PBE0@PBE gives the (100) surface of Na4ZrCO6 [C2] (14.0 Å film) an ionization potential of 6.1 eV.
DFT-PBE predicts that the (110) cubic cadmium(II) telluride surface (11.5 Å thin film) has a calculated smallest direct gap of 1.366 eV. In experiments on bulk CdTe (F-43m), the band gap is 1.47 eV (direct).
WC gives L12 PdPt3 a bulk modulus of 264 GPa.
EAM (force field) predicts that the (010) TaWMo2 surface [Cmm2] (6.8 Å thin film) has a surface energy of 2.2 J/m².
DFT-PBEsol gives a (0001) film of cobalt metal (thickness ≈ 10 Å, Al substituted for the outermost Co) a net moment of 0.9 μB per atom.
PET-MAD-S 1.6 (machine-learned potential) predicts that the (11-20) AlB2N3 surface [P3m1] (8.2 Å thin film) has a surface energy of 1.2 J/m².
PET-OMAD-S (machine-learned potential) gives HfWCN [P3m1] an elastic constant C44 of 138.2 GPa, a Poisson's ratio (Hill average) of 0.249, a longitudinal speed of sound in a polycrystal of 5.948 km/s, a transverse speed of sound in a polycrystal of 3.439 km/s and an elastic Debye temperature of 510.3 K.
DFT-PBEsol predicts that ordered Na0.5Li0.5TaO3 [R3] has an elastic constant C44 of 21.86 GPa, a highest zone-centre vibration of the computed cell of 783.5 cm⁻¹, a Poisson's ratio (Hill average) of 0.303, a longitudinal speed of sound in a polycrystal of 4.488 km/s, a transverse speed of sound in a polycrystal of 2.388 km/s and an elastic Debye temperature of 347.1 K.
HSE06@PBE gives a sheet of NbOBrI [C2] (1-layer-thick film) a calculated smallest direct gap of 1.897 eV.
AM05 predicts that LaYN2 [P4/mmm] has a calculated band gap of 0.0 eV.
EAM (force field) predicts that PdPb4 [Ccce] has a volume of 29 Å³ per atom.
PET-OMat-S (machine-learned potential) gives the (11-20) magnesium germanium nitride surface [R3m] (8.0 Å thin film) a surface energy of 1.2 J/m².
DFT-PBEsol predicts that Co3Si2 [P-6m2] has a volume of 11 Å³ per atom.
EAM (force field) gives L12 Ag3Au [Pm-3m] a transverse speed of sound in a polycrystal of 1.634 km/s and an elastic Debye temperature of 213.9 K.
revPBE+D3 gives a sheet of tetradymite-type Sb2SeTe2 [R-3m] (3 layers) an electron affinity of 4.3 eV.
DFT-PBE gives AgInTeSe [Pmm2] a volume of 32 Å³ per atom.
vdW-DF2 predicts that a sheet of PbO [Pmn21] (1 layer) has an energy of formation of -1.2 eV per atom.
DFT-PBE predicts that the Ce_In defect in InScO3 [R3c] (1-in-8 replacement) has a substitution energy of -4.1 eV.
DFT-PBEsol gives the Ge_P defect in BaZrP2O8 [P-3m1] (1-in-6 replacement) a lattice constant a of 5.342 Å, a lattice constant c of 7.426 Å, a mean distance from the doped site to its 4 nearest neighbours of 1.747 Å and a change in volume per atom of 1.613 %.
DFT-r2SCAN gives ordered Sn0.5Si0.5O2 [P2] (remark: doubtful) a hole mass (harmonic mean over directions) of 2.920 m_e.
PBE+D3(BJ) predicts that ZrVS2Se2 [Pm] has a net moment of 0.2 μB per atom.
rev-vdW-DF2 gives Cl substituting for S (site 2 of 3) in Sn2S3Te [P3m1] (1 in 12) a substitution energy of -0.3 eV.
DFT-PBE predicts that Nb [Im-3m] has a volume of 18 Å³ per atom. When it is measured, the volume is 17.98 Å³/atom (diffraction).
DFT-PBE predicts that ordered Cd0.75Hg0.25Te [R3m] has a lattice constant a of 4.689 Å and a lattice constant c of 45.88 Å.
PET-OMat-S+D3(BJ) (machine-learned potential) predicts that PtO2 [P63mc] has a volume of 12 Å³ per atom.
DFT-PBE predicts that the P_S defect (next to 1 Mo and 2 Ta) in a sheet of TaMoS4 (4.17% P doping) has a density of states within about 0.4 eV of the Fermi level of 0.466 states/eV per atom.
DFT-PBEsol predicts that the (11-20) ordered InP0.5Sb0.5 surface [R3m] (8.9 Å thin film) has a surface energy of 0.5 J/m².
rev-vdW-DF2 predicts that a sheet of Fe2PBr [P4mm] (3 ML) has a density of states within about 0.2 eV of the Fermi level of 0.697 states/eV per atom, a spin polarisation near the Fermi level of -21.44 % and a largest spin moment on one atom of 2.266 μB.
rigid-ion Morse (force field) gives MgNiO2 [P4/mmm] a volume of 9 Å³ per atom.
HSE06@PBE predicts that a sheet of SnGeS4 has a calculated band gap of 1.8 eV.
DFT-PBEsol gives Hf3VN4 [Cmmm] a net moment of 0.1 μB per atom.
DFT-PBEsol gives the (11-20) surface of LiCaAlF6 [P312] (5.0 Å film) an ionization potential of 8.4 eV.